Computed values

crystal  space group  system  experiment  method  remark  result
Hf₃TiO₈  I4̄2m, tetragonal  -  -  DFT (r2SCAN)  -  volume 10.9 Å³ per atom
RbKAl2F8  Cmmm  -  -  DFT-PBEsol  doubtful  m_h* (harmonic average over directions) 3.342 mₑ
cadmium chloride  R3̄m, rhombohedral  (0001) plane strained biaxially by +1.5%  unstrained CdCl2 (R-3m): volume = 24.94 Å³/atom (diffraction)  PET-OMat-S+D3(BJ) (machine-learned potential)  -  volume 25.6 Å³ per atom
InGaSe2  R3m  -  -  PET-OMAD-S+D3(BJ) (machine-learned potential)  without LO-TO splitting  highest phonon wavenumber at q = 0 (without LO–TO splitting) 269 1/cm
MoSSe  P-6m2  +2% biaxial strain in the (0001) plane  -  MACE-MPA-0+D3(BJ) (machine-learned potential)  -  volume 19.5 Å³ per atom
MoReS₄  P6̄m2, hexagonal  -  -  DFT (LDA)  doubtful: it includes the strain energy of another functional's geometry  E_f -0.78 eV/atom
Hf2GeO6  Immm  -  -  DFT-PBE  -  ρ 9.273 g cm⁻³; nearest-neighbor distance averaged over all atoms 2.138 Å; unit-cell parameter a 3.520 Å; lattice parameter b 5.012 Å; c-axis length 10.67 Å; avg. NN distance at the Ge site (8 neighbors) 2.128 Å
cobalt(II) selenide  P6₃/mmc, hexagonal  -  -  DFT (LDA)  without LO-TO splitting  highest phonon wavenumber at q = 0 (without LO–TO splitting) 254 1/cm